With HSE12s, we obtain for trigonal CdSnS (space group P3m1) (+2.4% biaxial strain parallel to (0001), zero out-of-plane strain) a density of states within about 0.2 eV of the Fermi level of 0.276 states/eV per atom and a mean Fermi velocity of 7.070 10⁵ m/s.
With HSE06+D3, we obtain for monoclinic C3H9ClSn (space group P2_1/m) a volume of 12.1 Å³ per atom.
With DFT-HSE06, we obtain for triclinic SrSbVO5 (space group P-1) (-3% biaxial strain parallel to (100), zero out-of-plane strain) a mean distance to the nearest neighbour of 1.871 Å, a shortest distance from V to its first shell of neighbours of 1.655 Å and a longest distance from V to its first shell of neighbours of 1.741 Å.
With TM, we obtain for thortveitite-type indium digermanate (-2.4% (100) biaxial strain) a volume of 12.7 Å³ per atom. As measured, unstrained In2Ge2O7 (C2/m) has a volume of 12.54 Å³/atom (diffraction).
With HSE12, we obtain for NiSe2 (space group C2/m) (+2.4% biaxial strain in the (001) plane) a density of states within about 0.2 eV of the Fermi level of 0.349 states/eV per atom.
Calculations on FeBi2 (space group I4/mcm) (spins 90° spiral) with DFT-PBEsol yield a mean distance to the nearest neighbour of 2.889 Å.
Calculations on ZrSc2Pt3In3 (space group Amm2) with DFT-r2SCAN yield a volume of 19.4 Å³ per atom.
Calculations on orthorhombic ordered Y3Au2Al0.5Ga0.5 (space group Pmmm) with DFT-HSE06 (remark: doubtful: it includes the strain energy of another functional's geometry) yield an energy relative to the I4/mmm order of -2.666 meV/atom.